Calculated properties

formula & space group & system & method & remark & result & experiment \\
\hline
Bi3ThO4F5 & P21/m & - & r2SCAN & - & computed direct band gap 3.68 eV & - \\
B1 Cu3 S3 & #9 & - & r2SCAN & - & crystal density 4.59 g/cc; energy relative to competing phases 103 meV atom⁻¹; cohesive energy Ec 4.06 eV per atom & - \\
Ac1 Ba1 Cl6 Cs1 & #174 & - & PBE & - & enthalpy of formation -2.46 eV per atom & - \\
B2 Be1 Mn1 O6 & #148 & - & r2SCAN+U & the magnetic order is undecided & maximum on-site magnetic moment 2.66 μB; Js 0.46 T; ferromagnetic stabilization energy relative to the lowest competing magnetic order 0.0 meV per magnetic atom & - \\
ThNF & P63mc & - & HSE06 & - & computed direct band gap 3.32 eV; crystal density 9.28 g/cc; energy relative to competing phases 51 meV atom⁻¹ & ThNF (R-3m): band gap 3.0 eV (approximate experimental value) \\
Ni3 Pa1 S4 & #223 & - & r2SCAN & - & enthalpy of formation -0.96 eV per atom & - \\
KLiBe2H6 & I4/mmm & - & r2SCAN & - & volume per atom 11.1 A^3/atom & - \\
Bi2 Fe1 Ni1 O6 & #7 & - & r2SCAN+U & - & crystal density 8.61 g/cc & - \\
NaAuIn2 & Cmcm & - & r2SCAN & - & partial charge on gold from Bader analysis -1.19 e & - \\
Cs2CaBr4 & P4/mmm & - & DD-r2SCANH with spin-orbit coupling & - & computed band gap 6.99 eV & - \\
LiRh2P2 & I4/mmm & - & r2SCAN & - & net magnetization 0.00 μB per atom & - \\
F7 Mo2 Tl1 & #225 & - & r2SCAN+U & - & enthalpy of formation -2.34 eV per atom & - \\
FeOCl-type ZrNCl & - & - & r2SCAN+rVV10 & - & volume per atom 19.6 A^3/atom & ZrNCl (R-3m): volume 17.29 Å³/atom (diffraction) \\
Ba3 O9 Re2 & #166 & - & r2SCAN & - & enthalpy of formation -2.51 eV per atom & - \\
As2 S5 Zr1 & #5 & spin polarisation off & vdW-DF-cx & - & enthalpy of formation -0.67 eV per atom & - \\
Rb3Ag3Sb2 & R-3m & - & HSE06 & - & computed direct band gap 1.90 eV & - \\
delafossite AgCrO2 & - & start: HSE06 & G0W0 from HSE06 & - & Eg (G0W0/HSE06) 3.44 eV; minimum spin-conserving direct band gap (HSE06+G0W0) 3.81 eV; energy separation between spin-up and spin-down conduction band minima from one-shot GW on HSE06 0.00 eV; energy separation between spin-up and spin-down valence band maxima from one-shot GW on HSE06 0.00 eV & band gap 1.68 eV \\
Au1 Cs1 I4 & #14 & - & r2SCAN+rVV10 & - & enthalpy of formation -0.67 eV per atom & - \\
Al1 O4 V1 & #181 & - & PBE & - & crystal density 2.25 g/cc; energy relative to competing phases -56 meV atom⁻¹; cohesive energy Ec 6.19 eV per atom & - \\
Bi2FeCrO6 & Pc & - & r2SCAN linear response, Monte Carlo & - & Néel point calculated by the linear-response method 342 K & - \\
Br4 Cu1 Ga1 & #112 & - & HSE06+D3 & - & volume per atom 27.7 A^3/atom & - \\
F4 V1 & #46 & - & r2SCAN+U & - & volume per atom 17.9 A^3/atom & F4 V1 (P21/c): volume 12.83 Å³/atom (diffraction) \\
B19 VPt & Pmma & - & r2SCAN & - & volume per atom 14.3 A^3/atom & VPt (P4/mmm): volume 14.08 Å³/atom (diffraction) \\
B1 Be2 F2 O3 Tl1 & #155 & - & r2SCAN+rVV10 & - & crystal density 4.88 g/cc; energy relative to competing phases -23 meV atom⁻¹; cohesive energy Ec 5.77 eV per atom & - \\
kaliochalcite (KCu2H3O2(SO4)2) & - & - & constrained RPA (on PBEsol's bands without spin) & - & interionic electron-transfer cost normalised to the hopping-induced spread of the orbitals 5.13; correlation strength U/W of the frontier d bands from constrained RPA 5.48; partially screened Coulomb interaction U of the frontier d bands (cRPA) 3.0 eV & - \\
P4 Ru1 & #2 & - & r2SCAN & - & volume per atom 15.7 A^3/atom & - \\
La2 O6 Re1 & #139 & - & PBE & - & net magnetization 0.04 μB per atom & - \\
Cd1 Na1 Rb1 Te2 & #119 & - & r2SCAN & - & enthalpy of formation -0.97 eV per atom & - \\
Ag1 In1 Te4 Zn2 & #121 & - & HSEsol & - & enthalpy of formation -0.47 eV per atom & - \\
Bi1 Cl6 Cs3 & #84 & - & r2SCAN+rVV10 & - & net magnetization 0.00 μB per atom & - \\
Tl2CuMnCl6 & Pbam & - & a test of r2SCAN+rVV10's magnetic order (no splitting calculated) & - & average altermagnetic spin splitting (HSE06) 0.000 eV & - \\
rutile GeO2 & - & spin polarisation off & r2SCAN & - & computed band gap 2.51 eV & GeO2 (rutile, P42/mnm): band gap 4.68 eV (10 K, optical absorption) \\